Computed values

[r²SCAN+rVV10] SnCdAg₂Se₄ (I4̄): calculated energy gap = 0.31 eV
[the learned potential PET-MAD, at its own relaxed structure and not DFT's] Pd₄LiS₈ (P3̄m1): MLIP-optimized volume = 18.89 Å³ per atom, formation energy ΔEf predicted by a machine-learned interatomic potential (MLIP) for its own relaxed structure = -0.380 eV/atom, E_hull (ML potential only, no DFT relaxation) = 110 meV per atom
[HSE] CsZn₂BO₃Cl₂ (R32): calculated energy gap = 5.57 eV
[r²SCAN] Np₂YCeO₆ (Pm): V/N = 15.0 Å³ per atom
[r²SCAN] trivanadium heptoxide (C2/m): calculated energy gap = 0.00 eV
[r²SCAN] Na2HgTl3Bi2 (Cmmm): formation energy from the elements = -0.15 eV/atom
[HSEsol] ZrAg₂S₃ (P31m): calculated energy gap = 1.85 eV
[GGA-PBEsol] SnCuLaS₃ (Pmmn): formation energy from the elements = -1.11 eV/atom
[HSE] Li3TlHg2Te4 (P-3m1): calculated energy gap = 0.59 eV
[r²SCAN+U] FeK₂IO₆ (P3̄1c): site magnetic moment (max.) = 4.00 μ_B, μ_0M_s = 0.00 T, energetic preference for ferromagnetism over the lowest-lying alternative ordering = -8 meV per magnetic atom
[GGA-PBEsol] orthorhombic Ni₃Sb, compare: mixture: V0 (PBEsol) = 12.40 Å³ per atom, formation energy calculated with the PBEsol functional = -0.182 eV/atom; vs experiment: volume = 13.02 Å³/atom (diffraction), formation enthalpy = -75.3 kJ/mol (δ)
[GGA-PBE] Sr₃BO₃As (P6₃/mmc): calculated energy gap = 1.91 eV
[r²SCAN+U] VCrMgO₄ (P4₁22): V/N = 10.5 Å³ per atom
[r²SCAN+rVV10] Fe₄O₁₁P₂ (P1̄): D_calc = 4.32 g/cm³, signed distance to the hull of all other phases (positive above) = 6 meV per atom, cohesive energy = 5.44 eV/atom
[r²SCAN+U] FeMoF6 (P2/c): maximum altermagnetic splitting ΔE_max = 0.08 eV, average altermagnetic spin splitting = 0.015 eV, altermagnetic (AM) stabilisation energy ΔE = min(E_non-AM) − min(EAM) = 8.9 meV per magnetic atom
[r²SCAN] BiKSI₂ (P2₁/m): D_calc = 4.73 g/cm³, signed distance to the hull of all other phases (positive above) = 72 meV per atom, cohesive energy = 2.62 eV/atom